| Crystal | Symmetry | System | Functional | Atomic volume [Å3/atom] | measured |
|---|---|---|---|---|---|
| Ba4 Ga1 | I4/m | - | r2SCAN+SOC | 51 | - |
| Mg2CuGaSe4 | I-4 | at 6 GPa | MS-B86bl | 22 | - |
| Co1 Ir2 Zr4 | R-3m | -1% (0001) biaxial strain | DFT (PBEsol) | 19 | - |
| Cu2 Rb2 S1 Te1 | Amm2 | - | HSE06 hybrid DFT | 35 | - |
| Al2 C2 Cr1 Hf3 | P3m1 | - | DFT (PBEsol) | 15 | - |
| PrVOSe2 | C2/m | -1% biaxial strain in the (001) plane | DFT (PBEsol) | 18 | - |
| N4 Sc2 Ta1 Zr1 | P2/m | - | SevenNet-0 (machine-learned potential) | 11 | - |
| zinc-blende cadmium monosulfide | - | - | r2SCAN meta-GGA | 25 | volume = 24.81 Å³/atom (diffraction) |
| tetragonal CHN | I4mm | at 0.5 GPa | PET-OMAD-S+D3(BJ) (machine-learned potential) | 12 | - |
| Ba2 Br1 I1 O4 Y2 | P4mm | - | r2SCAN meta-GGA | 23 | - |
| Ba5 Ca2 Sr3 Zn2 | I4mm | ordering with I4mm symmetry, 29% of pairs unlike | r2SCAN meta-GGA | 48 | - |
| Br6 Cr1 Mg1 Rb1 | P312 | - | r2SCAN meta-GGA | 34 | - |
| Cd2 Mg1 Te4 Zn1 | P3m1 | - | r2SCAN meta-GGA | 33 | - |
| Co1 Cu4 | P4₂/m | - | MACE-MPA-0 (machine-learned potential) | 12 | - |
| molybdenum(IV) selenide | P-6m2 | - | HSE06+D3 | 21 | - |
| C1 N1 Nb1 Ta1 | R-3m | +2.4% uniaxial strain parallel to [0001] | PET-OMat-S (machine-learned potential) | 11 | - |